Computed values

trigonal Te in P3221, no. 154 by GGA-PBE → volume per atom 35 Å3/atom; vs measured: volume 33.77 Å³/atom (diffraction)
rock-salt MgS in Fm-3m, no. 225 by r²SCAN → volume per atom 18 Å3/atom; vs measured: volume 17.61 Å³/atom (diffraction)
Na3Mn4Ge4 in I-43m by GGA-PBE → volume per atom 20 Å3/atom
Ag2ZnSiSe4 in I-4 by GGA-PBEsol → volume per atom 23 Å3/atom
rhombohedral ordered Al1.5Ga0.5S3 in R3, no. 146 by GGA-PBE → volume per atom 18 Å3/atom
orthorhombic TiTa in Cmmm, no. 65 by LDA → volume per atom 17 Å3/atom
trigonal Ba3CdV2O9 in P-3m1, no. 164 by PBE+U → volume per atom 14 Å3/atom
hexagonal diamond (C) by GGA-PBE → volume per atom 6 Å3/atom; vs measured: volume 5.66 Å³/atom (diffraction)
hexagonal Hf3CN2 in P6322, no. 182, ε_biax = +2.4% in the (0001) plane by PET-MAD-S 1.6 (machine-learned potential) → volume per atom 12 Å3/atom
perovskite MgGeO3, ε_biax = +0.5% in the (001) plane by LDA → volume per atom 9 Å3/atom; vs measured: unstrained MgGeO3 (C2/c): volume 10.88 Å³/atom (293 K, diffraction)
tetragonal PbSn4S5 in I4/mmm, no. 139 by PET-OMAD-S (machine-learned potential) → volume per atom 24 Å3/atom
trigonal Sn2Pb3Si3 in P3m1, no. 156 by LDA → volume per atom 30 Å3/atom